Simulation summary

Calculations on orthorhombic Hg₄S₃Te (Amm2, orthorhombic) with DFT (LDA) yield an enthalpy of formation of -0.2 eV/atom.

With DFT-r2SCAN, we obtain for D022 Al₃Zr (I4/mmm, tetragonal) a volume of 17 Å³ per atom.

With PET-OMat-S (machine-learned potential), we obtain for monoclinic AgS₂Y (P2/m, monoclinic) an enthalpy of formation of -1.4 eV/atom.

With DFT (LDA), we obtain for B8 AlP (remark: without LO-TO splitting) a highest phonon wavenumber at q = 0 (without LO–TO splitting) of 433 1/cm.

Calculations on monoclinic Ga₂LuTe₆Y (Cm, monoclinic) with HSE06+D3(BJ) yield an electron band mass of 0.26 m0.

With DFT-PBEsol, we obtain for monoclinic LaMg₂O₆Ta (C2/m, monoclinic) (remark: doubtful) a directional harmonic mean hole mass ⟨1/mh*⟩⁻¹ of 1.679 m0.

With GFN1-xTB (tight binding), we obtain for trigonal CSi₃ (P31m, trigonal) a volume of 16 Å³ per atom.

Measurements on AuIn2 (Fm-3m) find a band gap of 0 eV (a metal, no gap). Calculations on tetragonal AuIn₂ (P4/nmm, tetragonal) with DFT-HSE06 yield a computed Eg of 0.0 eV.

Calculations on tetragonal Mo₃S₁₂W (P4, tetragonal) with TM (remark: doubtful: it includes the strain energy of another functional's geometry) yield an enthalpy of mixing ΔH_mix from the P4/ncc end members WS₃ and MoS₃ of -0.172 meV per atom.

With MACE-MPA-0 (machine-learned potential), we obtain for trigonal CO₂Zr₆ (P-31m, trigonal) (remark: without LO-TO splitting) a highest phonon wavenumber at q = 0 (without LO–TO splitting) of 482 1/cm.

Calculations on rhombohedral AgCl₆InLi₂ (R3, rhombohedral) with DFT-PBEsol yield a θD^el of 206.5 K.

With DFT-HSE06, we obtain for orthorhombic CoMn₂Sn₃ (Cmmm, orthorhombic) an enthalpy of formation of -0.1 eV/atom.

With SevenNet-0 (machine-learned potential), we obtain for hexagonal CaCu₄Ni (P-6m2, hexagonal) a lowest optical phonon frequency at Γ (imaginary shown as negative) of 86.50 1/cm.

When CdIn2Te4 (I-4) is measured, the smallest direct gap is 1.25 eV (293 K, unpolarized, optical absorption). Calculations on CdIn2Te4 (I4/m) with MS2 yield a computed direct gap Eg,dir of 0.861 eV.

Calculations on tetragonal CrTi₄ (I4/m, tetragonal) ((001) plane strained biaxially by +3%) with OFR2 yield a volume of 16 Å³ per atom.

In the lab, unstrained CdP2 (P43212) shows a band gap of 2.02 eV (single crystal, 293 K). With DFT-PBEsol, we obtain for orthorhombic CdP₂ ((001) plane strained biaxially by -2.4%) a computed Eg of 1.3 eV.

With PET-OMAD-S (machine-learned potential), we obtain for TiMoGe (P4/nmm) an elastic tensor component C11 of 115.3 GPa, an elastic tensor component C12 of 270.3 GPa, an elastic tensor component C13 of 105.0 GPa, an elastic tensor component C33 of 336.3 GPa and an elastic tensor component C44 of 64.73 GPa.

Calculations on Au3PS4 (Pmn21) with MACE-MPA-0 (machine-learned potential) (remark: doubtful: it relaxed to a cell whose proportions differ from the given one's by over 8%) yield a volume of 29 Å³ per atom.

In the lab, NO2SrTa (tetragonal perovskite, I4/mcm) shows a band gap of 2.1 eV (powder, diffuse reflectance). With DD-r2SCANH, we obtain for tetragonal NO₂SrTa (P4mm, tetragonal) a computed Eg of 3.1 eV.

With DFT-PBEsol, we obtain for orthorhombic Al₄AsP₂Sb (Pmm2, orthorhombic) a polycrystalline P-wave velocity of 6.147 km/s, an isotropic aggregate VS of 3.431 km/s and a θD^el of 399.6 K.

With DFT-PBEsol, we obtain for tetragonal AlGaN₄Y₂ (I-4, tetragonal) a directional harmonic mean hole mass ⟨1/mh*⟩⁻¹ of 1.130 m0.

In the lab, MgN2Si (Pna21) at ambient pressure shows a thermal conductivity of 23 W/(m K) (ceramic, 300 K) and a thermal conductivity of 21.9 W/(m K) (ceramic). With PET-MAD-S 1.6+D3(BJ) (machine-learned potential), we obtain for chalcopyrite MgN₂Si (10 GPa) a lowest optical phonon frequency at Γ (imaginary shown as negative) of 308.4 1/cm, a mean κ_lat (T = 300 K) of 69.80 W/(m K), a κL perpendicular to c at 300 K of 72.78 W/(m K), a lattice thermal conductivity parallel to c (300 K) of 63.85 W/(m K) and a mean κ_lat of the monoisotopic crystal at T = 300 K of 74.48 W/(m K).

Calculations on trigonal B₂C₈HgN₈ (P-3m1, trigonal) ((0001) plane strained biaxially by -3%) with PBEsol0 yield a computed Eg of 7.0 eV.

With r2SCAN-L, we obtain for tetragonal AgCuIn₄ (P4/mmm, tetragonal) an enthalpy of formation of 0.0 eV/atom.

With SCAN, we obtain for tetragonal Ge₂Ni₂Zr (I4/mmm, tetragonal) a computed Eg of 0.0 eV.

Calculations on half-Heusler TiPtGe (F-43m) (-0.75% uniaxial strain along [110]) with DFT-r2SCAN yield an ε(0) of 22.

With rev-vdW-DF2, we obtain for CaCu2As2 (P-3m1) a computed Eg of 0.0 eV.

With SevenNet-l3i5 (machine-learned potential), we obtain for orthorhombic PtRuZnZr (Pmmm, orthorhombic) (remark: without LO-TO splitting) a highest phonon wavenumber at q = 0 (without LO–TO splitting) of 211 1/cm.

With DFT-HSE06, we obtain for tetragonal Al₇GaSr₂ (P-4m2, tetragonal) a computed Eg of 0.0 eV.

With DFT-PBEsol, we obtain for YLu3Sb2Te2 (Cm) a volume of 27 Å³ per atom.

With DFT-HSE06, we obtain for cubic AuPtScZn (F-43m, cubic) (remark: without LO-TO splitting) a highest phonon wavenumber at q = 0 (without LO–TO splitting) of 235 1/cm.

With DFT-PBEsol, we obtain for YAlTe2 (Pm) a volume of 25 Å³ per atom.